Calculated properties

Stillinger-Weber (force field) gives Cd7Se6Te (space group #160) a volume of 28.5 Å³ per atom. Measurements on SiS2 (I-42d) at ambient pressure find a volume of 21.34 Å³/atom (diffraction). PET-OMAD-S (machine-learned potential) gives SiS2 (space group #154) (at 4.5 GPa) a volume of 18.9 Å³ per atom. HSE06+BSE predicts that CsAuSe2O8 (space group P-1) has a binding energy of the lowest direct exciton of 2.454 eV and an energy of the lowest bright exciton of 2.792 eV. DFT (PBEsol) predicts that intermetallic Hf2Ti3Pt (space group #166) has a bulk modulus of 144 GPa. rVV10 predicts that In3Ga5Se5S3 (space group #156) has a volume of 26.2 Å³ per atom. r2SCAN+rVV10 gives intermetallic Mg3Y6Cu2Ni (space group #65) (-0.5% biaxial strain in the (010) plane) a volume of 23.7 Å³ per atom. r2SCAN meta-GGA predicts that Al5P3As2 (space group #160) (+2.4% biaxial strain in the (0001) plane) has a strain normal to the (0001) plane of -1.133 %. DFT-LDA predicts that intermetallic TiNb2Mo3 (space group #65) has a density of states within about 0.2 eV of the Fermi level of 0.921 states/eV per atom. r2SCAN+SOC predicts that hafnium indium telluride (HfInTe2) (space group #166) (on the lattice of HfInSe2) has a density of states within about 0.2 eV of the Fermi level of 0.425 states/eV per atom and a mean Fermi velocity of 6.872 10⁵ m/s. r2SCAN meta-GGA gives Mg2AuGa3 (space group Pmm2) a volume of 18.3 Å³ per atom. mBEEF predicts that TaIr5 (space group Cmmm) has a formation energy of -0.43 eV per atom. PET-MAD-S 1.6 (machine-learned potential) gives ZnAlPS (space group #160) (+2% biaxial strain in the (10-10) plane) a volume of 20.6 Å³ per atom.